Calculated properties

Compound  Symmetry  System  Method  Result  observed
Mg3HgSe4 (magnesium mercury selenide)  P-43m  -  r2SCAN+rVV10  cell volume per atom 26.7 Å³/atom  -
scrutinyite-type tin dioxide  -  -  r2SCAN, Reuss's bound at 300 K  bulk modulus (Reuss bound) at 300 K calculated with r²SCAN 194.3 GPa  bulk modulus 199 GPa (powder, X-ray diffraction in a diamond anvil cell)
BaSnS3 (barium tin sulfide)  Pnma  -  the study of doping limits (r2SCAN, against HSE06's band edges)  n-type dopability limit below the conduction-band minimum (CBM) -0.22 eV; p-type doping limit above the VBM 0.38 eV  -
YCu5 intermetallic  F-43m  -  r²SCAN  cell volume per atom 14.2 Å³/atom  YCu5 (P6/mmm): volume 14.81 Å³/atom (diffraction)
KAg2In3 intermetallic  P6/mmm  (10-10)-oriented surface  r²SCAN  surface energy σ 0.44 J m⁻²  -
LaAsO3  P2_1/m  -  r2SCAN+rVV10  electron density-of-states effective mass 1.92 m0; density of states effective mass of holes mdh 2.58 m0; minimum interband spacing to the next-higher band over near-edge electron states 0.78 eV; electron effective mass in the lightest direction 0.98 m0; maximum directional electron effective mass 2.02 m0; energy separation between the CBM and the opposite-spin conduction band edge 0.00 eV  -
Ag3SbS4  Pmn2_1  -  r2SCANh  calculated energy gap 1.21 eV  -
La7Ag8IrO16 (lanthanum silver iridium oxide)  R-3m  -  B3LYP  net magnetic moment μ 0.00 Bohr magnetons per atom  -